tetragonal Zn₂Cu₉Ge (P4/mmm) was studied in DFT-r2SCAN (remark: doubtful: the cell may not be fully relaxed), where its lattice constant a equals 3.707 Å and its lattice constant c equals 10.53 Å. Within DFT-r2SCAN, a C substitutional on N in tetragonal ordered Sc₀.₅In₀.₅N (P-4m2) (1/16 substitution) is found to have a lattice constant a of 3.512 Å, a lattice constant c of 4.901 Å, a mean distance from the doped site to its 4 nearest neighbours of 2.203 Å and a change in volume per atom of 0.799 %. A vanadium substitutional on Ti (site 2 of 2) in monoclinic In₂Ti₃Se₆ (C2/m) (1/9 substitution) was studied in DFT-PBEsol, where its lattice constant a equals 6.132 Å, its lattice constant b equals 10.65 Å, its lattice constant c equals 7.911 Å, its mean distance from the doped site to its 6 nearest neighbours equals 2.547 Å and its change in volume per atom equals -0.276 %. Within DFT-r2SCAN, a Ba substitutional on La in orthorhombic La₂SrO₄ (Cmcm) (12.5% Ba doping) is found to have a lattice constant a of 3.580 Å, a lattice constant b of 11.96 Å, a lattice constant c of 11.50 Å, a mean distance from the doped site to its 6 nearest neighbours of 2.650 Å and a change in volume per atom of 1.254 %. Within r2SCAN+D3(BJ), monoclinic ordered TiS₁.₅Se₀.₅ (Pm) is found to have a lattice constant a of 5.804 Å, a lattice constant b of 3.432 Å, a lattice constant c of 5.951 Å, a density of 3.794 g/cm³, a mean distance to the nearest neighbour of 2.432 Å and a mean distance from Se to its 3 nearest neighbours of 2.549 Å. Within DFT-r2SCAN, a Zr substitutional on Nb in A15 InNb₃ (1/24 substitution) is found to have a lattice constant a of 5.323 Å, a mean distance from the doped site to its 14 nearest neighbours of 3.127 Å and a change in volume per atom of 0.914 %. monoclinic ordered Mg₀.₃₇₅Cd₀.₆₂₅Se (Pm) was studied in DFT-r2SCAN, where its lattice constant a equals 6.986 Å, its lattice constant b equals 8.592 Å and its lattice constant c equals 7.427 Å. Cr substituting for V in NbVAl2 (P4/mmm) (12.5% Cr) was studied in DFT-r2SCAN, where its lattice constant a equals 3.886 Å, its lattice constant c equals 4.116 Å, its mean distance from the doped site to its 12 nearest neighbours equals 2.810 Å and its change in volume per atom equals 0.897 %. Within DFT-PBEsol, an Ir substitutional on Co (site 3 of 3) in tetragonal Ni₂Co₅Mn₃ (P4/mmm) (10% Ir doping) (remark: not the ground state) is found to have a lattice constant a of 2.457 Å, a lattice constant c of 17.52 Å, a mean distance from the doped site to its 12 nearest neighbours of 2.494 Å and a change in volume per atom of 2.254 %. L12 zirconium trialuminide was studied in DFT-PBEsol, where its lattice constant a equals 4.071 Å, its density equals 4.238 g/cm³, its mean distance to the nearest neighbour equals 2.878 Å and its shortest distance between two atoms equals 2.878 Å. Measurements on it find a = 4.08 Å. Measurements on ZrAl3 (tetragonal, I4/mmm) find a density of 4.1 g/cm³. A Zn substitutional on Al (site 2 of 3) in monoclinic Al₅Ru₆P (C2/m) (1/10 substitution) was studied in DFT-r2SCAN, where its lattice constant a equals 7.272 Å, its lattice constant b equals 12.56 Å, its lattice constant c equals 4.183 Å, its mean distance from the doped site to its 14 nearest neighbours equals 2.752 Å and its change in volume per atom equals 0.184 %. A Bi substitutional on Sb in rhombohedral InMg₂SbO₆ (R3) (25% Bi doping) was studied in DFT-HSE06, where its lattice constant a equals 5.260 Å, its lattice constant c equals 14.14 Å, its mean distance from the doped site to its 6 nearest neighbours equals 2.086 Å and its change in volume per atom equals 1.172 %. Pd substituting for Ni (site 2 of 2) in MgNi2AsO6 (R3) (1 in 8) was studied in DFT-r2SCAN, where its lattice constant a equals 4.968 Å, its lattice constant c equals 13.56 Å, its mean distance from the doped site to its 6 nearest neighbours equals 1.997 Å and its change in volume per atom equals 1.908 %. PtPd9Zn2 (P4/mmm) was studied in DFT-r2SCAN, where its lattice constant a equals 3.877 Å and its lattice constant c equals 11.71 Å. monoclinic FeTeS (P2/m) was studied in DFT-r2SCAN, where its lattice constant a equals 5.111 Å, its lattice constant b equals 3.596 Å, its lattice constant c equals 5.900 Å, its density equals 6.664 g/cm³, its mean distance to the nearest neighbour equals 2.342 Å and its mean distance from Te to its 4 nearest neighbours equals 2.573 Å. Within r2SCAN+rVV10, monoclinic PdTa₂Se₆ (C2/m) is found to have a lattice constant a of 12.63 Å, a lattice constant b of 3.379 Å and a lattice constant c of 10.50 Å. Measurements on PdTa2Se6 (C2/m) find a = 12.418, b = 3.369, c = 10.395 Å (layered monoclinic, single crystal, 100 K, synchrotron single-crystal XRD, on the paper's own axes).